{"compound": "La2Cu9Ni3As7", "space_group": "P-6", "method": "PBE", "magnetic moment per atom [μB/atom]": 0.00}
{"compound": "trigonal Al3LuLa2O9", "space_group": "P-3m1, trigonal", "method": "PBE", "average electron effective mass [mₑ]": 0.55}
{"compound": "trigonal TiNbSe3Te", "space_group": "P3m1, trigonal", "system": "-1.5% biaxial strain in the (0001) plane", "method": "r2SCAN+rVV10", "volume per atom [A^3/atom]": 22.8}
{"compound": "hcp La", "space_group": "P63/mmc", "system": "-1.6% biaxial strain in the (0001) plane", "method": "PBEsol", "a [Å]": 3.608, "c-axis length [Å]": 5.993, "ρ [g/cm³]": 6.829, "average nearest-neighbor distance [Å]": 3.608, "minimum distance from La to its nearest neighbors [Å]": 3.608, "maximum distance from La to its first-shell neighbors [Å]": 3.649, "expt.": "unstrained La (hexagonal, P63/mmc): density 6.166 g/cm³"}
{"compound": "monoclinic AlInO3", "space_group": "Cm, monoclinic", "method": "PBE", "computed energy gap [eV]": 1.63}
{"compound": "monoclinic ordered Hf0.25Ti0.75O2", "space_group": "C2/m, monoclinic", "system": "-1.5% uniaxial strain along [010]", "method": "GFN1-xTB (tight binding)", "volume per atom [A^3/atom]": 9.6}
{"compound": "ordered Hf0.5Zr0.5Se2", "system": "ultrathin sheet", "method": "HSE06@PBE", "electron affinity [eV]": 4.67}
{"compound": "rhombohedral WSeTe", "space_group": "R3m, rhombohedral", "method": "PBE+D3(BJ)", "volume per atom [A^3/atom]": 22.0}
{"compound": "GeSi2C2Sn", "space_group": "Imm2", "system": "+0.75% biaxial strain in the (010) plane", "method": "PBEsol", "volume per atom [A^3/atom]": 14.9}
{"compound": "monoclinic TaSbO5", "space_group": "Pm, monoclinic", "method": "MACE-MPA-0 (machine-learned potential)", "remark": "doubtful", "volume per atom [A^3/atom]": 14.2}
{"compound": "orthorhombic BiPb2ScO6", "space_group": "Pmm2, orthorhombic", "method": "MACE-MPA-0+D3(BJ) (machine-learned potential)", "heat of formation [eV per atom]": -1.81}
{"compound": "tetragonal NiTiSi2", "space_group": "P4/mmm, tetragonal", "method": "revPBE", "density of electronic states g(E) within roughly 0.2 eV on either side of the Fermi level [states/eV per atom]": 0.481, "mean carrier speed at the Fermi energy [10⁵ m/s]": 4.069}
{"compound": "tetragonal plumbous bromide (PbBr2)", "space_group": "P42/mnm, tetragonal", "method": "PBE", "average high-frequency dielectric constant": 4.867, "zero-frequency electronic refractive index (directional average)": 2.206, "expt.": "PbBr2 (Pnma): refractive index 2.53 (white light)"}
{"compound": "LaLuO3", "space_group": "P3m1", "method": "r2SCAN", "computed energy gap [eV]": 4.55, "expt.": "LaLuO3 (Pnma): optical gap 5.6 eV (at an unstated temperature, on a single crystal)"}
{"compound": "hexagonal FeBN2", "space_group": "P-6m2, hexagonal", "method": "rVV10", "remark": "without LO-TO splitting", "highest optical phonon frequency at Γ [cm-1]": 1123}
{"compound": "Sr2HgCrS4", "space_group": "P4/mmm", "system": "+4.5% shear strain between [001] and [100]", "method": "PBE", "maximum atom-resolved spin moment [μB]": 3.664}